First-principles data

| Compound | Symmetry | Case | measured | Theory | Remark | Result |
|---|---|---|---|---|---|---|
| BiMn2O5 | Pbam | - | bulk modulus 138 GPa (synchrotron powder XRD in diamond anvil cell) | r2SCAN | - | incompressibility 149 GPa |
| hexagonal lutetium manganite | P6₃cm, no. 185 | - | band gap 1.1 eV (single crystal, onset of optical conductivity) | rev-vdW-DF2 | - | computed bandgap 0.60 eV |
| rutile chromium dioxide | - | - | formation enthalpy -590 kJ/mol (298 K) | r2SCAN0 | - | E_f -2.01 eV/atom |
| KEuGeS4 | P21 | - | - | BLYP | the same as without the splitting, since it is a metal in BLYP | frequency of the highest optical mode at Γ with LO–TO splitting 363 cm-1 |
| Sb2O5 | C2/c | - | volume 11.37 Å³/atom (diffraction) | AM05 | - | cell volume per atom 11.7 Å^3/atom |
| FePS₃ (iron phosphorus trisulfide) | C2/m, no. 12 | - | ordered moment 4.52 μB (monoclinic layered, single crystal, for Fe, 2 K, single-crystal neutron diffraction) | vdW-DF-cx | - | Fe spin magnetic moment ms 0.00 μB |
| double perovskite cesium sodium iron chloride | - | using the Hubbard-U-corrected r2SCAN-rVV10 structure | band gap 2.48 eV (cubic ordered double perovskite, single crystal, 90 K, optical absorption) | LC-ωPBE | - | computed bandgap 8.44 eV |
| Li2SO4·H2O | P21 | - | volume 10.33 Å³/atom (diffraction) | r2SCAN | - | cell volume per atom 10.2 Å^3/atom |
| rock-salt lead selenide | - | - | electronic permittivity 25.2 (298 K) | HSE06+D3 | - | ε_inf 17.8 |
| laurite (ruthenium disulfide) | - | structure from r2SCAN relaxation | band gap 1.3 eV (indirect) | HSE06 | - | computed bandgap 1.73 eV |
| CrVO4-type indium vanadate | - | - | volume 13.53 Å³/atom (diffraction) | r2SCAN+D4 | - | cell volume per atom 13.4 Å^3/atom |
| wolframite InTaO4 | P2/c | - | - | r2SCAN | - | polycrystalline shear modulus G 76.4 GPa; Poisson's ratio of a randomly oriented polycrystal 0.322; c11 272 GPa; c12 157 GPa; c13 156 GPa; c44 80.1 GPa |